Computed values

LiRe2O6 (Immm)
functional: r²SCAN
atomic volume: 11 Å3/atom

cubic LiCu3Fe4O12 (No. 204)
functional: r²SCAN
atomic volume: 9 Å3/atom

trigonal NaScTe2 (No. 164)
functional: r²SCAN
atomic volume: 28 Å3/atom

trigonal LiZnAlF6 (No. 163)
functional: GGA-PBE
atomic volume: 11 Å3/atom

CsHfF5 (C2/m)
functional: r²SCAN
atomic volume: 18 Å3/atom

monoclinic CuFeCl4 (No. 15)
functional: r2SCAN+U
atomic volume: 22 Å3/atom

rhombohedral Cs3W2F9 (No. 160)
functional: r2SCAN+U
atomic volume: 20 Å3/atom

tetragonal EuIr3P (No. 129)
functional: r²SCAN
atomic volume: 17 Å3/atom

orthorhombic KMnRhS3 (No. 63)
functional: r²SCAN
atomic volume: 21 Å3/atom

BaGa2B2O7 (Cmcm)
functional: HSE
atomic volume: 12 Å3/atom
observed: volume 12.36 Å³/atom (diffraction)

Sr2CrN3 (P-1)
functional: r²SCAN
atomic volume: 16 Å3/atom
observed: volume 15.60 Å³/atom (173 K, diffraction)

tetragonal OsNCl3 (No. 102)
functional: rev-vdW-DF2
atomic volume: 22 Å3/atom

rhombohedral Lu10Mn12CuC18 (No. 160)
functional: r²SCAN
atomic volume: 12 Å3/atom

orthorhombic LuAsS (No. 62)
functional: GGA-PBE
atomic volume: 20 Å3/atom

AcPtAl (P213)
functional: r²SCAN
atomic volume: 26 Å3/atom

rhombohedral Nb2Ni2Be15 (No. 166)
functional: r²SCAN
atomic volume: 9 Å3/atom

cubic KSrOsTcO6 (No. 216)
functional: r²SCAN
atomic volume: 12 Å3/atom

tetragonal Ta2Os (No. 140)
functional: r²SCAN
atomic volume: 18 Å3/atom

rhombohedral Ag3SCl (No. 146)
functional: r²SCAN
atomic volume: 22 Å3/atom

RbAuSe2 (C2/m)
functional: HSE
atomic volume: 35 Å3/atom

hexagonal bismuth tellurochloride (No. 186)
functional: r2SCAN+rVV10
atomic volume: 33 Å3/atom

monoclinic AgBi6S9 (No. 12)
functional: r2SCAN+rVV10
atomic volume: 25 Å3/atom
observed: volume 25.48 Å³/atom (diffraction)

hexagonal BaMgAu (No. 189)
functional: GGA-PBE
atomic volume: 30 Å3/atom

orthorhombic cobalt oxyhydroxide (No. 31), spin-restricted
functional: r2SCAN+rVV10
atomic volume: 7 Å3/atom
observed: CoO(OH) (P63/mmc): volume 7.77 Å³/atom (diffraction)